Ag2(ClO4)(SCN) (C2/c): calculated and measured properties

Volume. Calculations give 16.45 Å³/atom with hybrid DFT (HSE06). Measurements give 15.66 Å³/atom (293 K, diffraction).